{"formula": "intermetallic Ni4PtAl5", "sg": "No. 123", "xc": "MACE-MPA-0 (machine-learned potential)", "lowest optical phonon frequency at Γ (imaginary shown as negative) [1/cm]": 59.90}
{"formula": "FrFeF6 (francium iron fluoride)", "sg": "No. 166", "case": "lattice parameters set to FrRuF6 values", "xc": "HSE03", "lowest optical phonon frequency at Γ (imaginary shown as negative) [1/cm]": 20.84}
{"formula": "H2As2ZrO6", "sg": "P-3m1", "case": "on the lattice of H2P2ZrO6", "xc": "SevenNet-l3i5+D3(BJ) (machine-learned potential)", "lowest optical phonon frequency at Γ (imaginary shown as negative) [1/cm]": -164.5}
{"formula": "In2GaTeSe2", "sg": "P3m1", "case": "+1.6% uniaxial strain along [11-20], other dimensions held", "xc": "r²SCAN+D3(BJ)", "lowest optical phonon frequency at Γ (imaginary shown as negative) [1/cm]": 13.14}
{"formula": "LiBa2AgAs2 (lithium barium silver arsenide)", "sg": "No. 187", "xc": "PET-OMAD-S+D3(BJ) (machine-learned potential)", "lowest optical phonon frequency at Γ (imaginary shown as negative) [1/cm]": 65.59, "mean κ_lat (T = 300 K) [W/(m·K)]": 2.442, "κ_L perpendicular to c at 300 K [W/(m·K)]": 2.758, "lattice contribution to the c-axis thermal conductivity at 300 K [W/(m·K)]": 1.809, "mean phonon thermal conductivity κ_ph at 300 K, excluding phonon-isotope scattering [W/(m·K)]": 2.451}
{"formula": "chalcopyrite zinc silicon arsenide", "case": "2 GPa", "xc": "DFT (r2SCAN)", "lowest optical phonon frequency at Γ (imaginary shown as negative) [1/cm]": 79.12, "relative permittivity ε_r (electronic contribution, averaged over directions)": 10.83, "static refractive index n(0) averaged over directions": 3.290, "lab value": "ZnSiAs2 (I-42d) at ambient pressure: electronic permittivity = 10.308 (in the basal plane); ZnSiAs2 (chalcopyrite, I-42d) at ambient pressure: refractive index = 3.19 (at 10600 nm)"}
{"formula": "cubic boron arsenide", "case": "-1% equibiaxial strain in (110)", "xc": "PET-OMat-S (machine-learned potential)", "lowest optical phonon frequency at Γ (imaginary shown as negative) [1/cm]": 693.1, "mean κ_lat (T = 300 K) [W/(m·K)]": 1082, "mean phonon thermal conductivity κ_ph at 300 K, excluding phonon-isotope scattering [W/(m·K)]": 1226, "lab value": "unstrained BAs (F-43m): thermal conductivity = 1320 W/(m K) (295 K)"}
{"formula": "Na2SrPbCl6 (sodium strontium lead chloride)", "sg": "No. 146", "case": "lattice parameters set to Na2SrPbBr6 values", "xc": "DFT (r2SCAN)", "lowest optical phonon frequency at Γ (imaginary shown as negative) [1/cm]": 53.35, "relative permittivity ε_r (electronic contribution, averaged over directions)": 2.627, "static refractive index n(0) averaged over directions": 1.621, "birefringence (n_e − n_o)": 0.003}
{"formula": "Ba3As2Bi", "sg": "No. 189", "xc": "PET-OMAD-S+D3(BJ) (machine-learned potential)", "lowest optical phonon frequency at Γ (imaginary shown as negative) [1/cm]": 38.73, "mean κ_lat (T = 300 K) [W/(m·K)]": 0.975, "κ_L perpendicular to c at 300 K [W/(m·K)]": 1.011, "lattice contribution to the c-axis thermal conductivity at 300 K [W/(m·K)]": 0.904, "mean phonon thermal conductivity κ_ph at 300 K, excluding phonon-isotope scattering [W/(m·K)]": 0.976}
{"formula": "TiPtAl2", "sg": "Fm-3m", "xc": "DFT (PBEsol)", "lowest optical phonon frequency at Γ (imaginary shown as negative) [1/cm]": 143.5}
{"formula": "ordered Mg0.2Zn0.8Se0.2Te0.8", "sg": "No. 160", "case": "4 GPa", "xc": "DFT (PBEsol)", "lowest optical phonon frequency at Γ (imaginary shown as negative) [1/cm]": 19.74}
{"formula": "intermetallic Ti2Ni", "sg": "No. 139", "case": "(001) plane strained biaxially by +2.4%, remaining dimensions unchanged", "xc": "DFT (PBEsol)", "lowest optical phonon frequency at Γ (imaginary shown as negative) [1/cm]": 161.8}
{"formula": "NiCoO2 (nickel cobalt oxide)", "sg": "No. 166", "xc": "DFT (PBEsol)", "lowest optical phonon frequency at Γ (imaginary shown as negative) [1/cm]": 189.6}
{"formula": "Cu3AgCl4 (copper silver chloride)", "sg": "No. 121", "case": "-0.8% equibiaxial strain in (001)", "xc": "HSEsol", "lowest optical phonon frequency at Γ (imaginary shown as negative) [1/cm]": 32.12}
{"formula": "MgZn2O3 (magnesium zinc oxide)", "sg": "No. 44", "xc": "DFT (r2SCAN)", "lowest optical phonon frequency at Γ (imaginary shown as negative) [1/cm]": 118.7, "mean κ_lat (T = 300 K) [W/(m·K)]": 34.58, "mean phonon thermal conductivity κ_ph at 300 K, excluding phonon-isotope scattering [W/(m·K)]": 37.28}
{"formula": "LaCoH6", "sg": "R-3m", "case": "-1.5% biaxial strain in the (0001) plane", "xc": "DFT (PBEsol)", "lowest optical phonon frequency at Γ (imaginary shown as negative) [1/cm]": 111.3, "relative permittivity ε_r (electronic contribution, averaged over directions)": 8.570, "static refractive index n(0) averaged over directions": 2.927, "birefringence (n_e − n_o)": 0.044}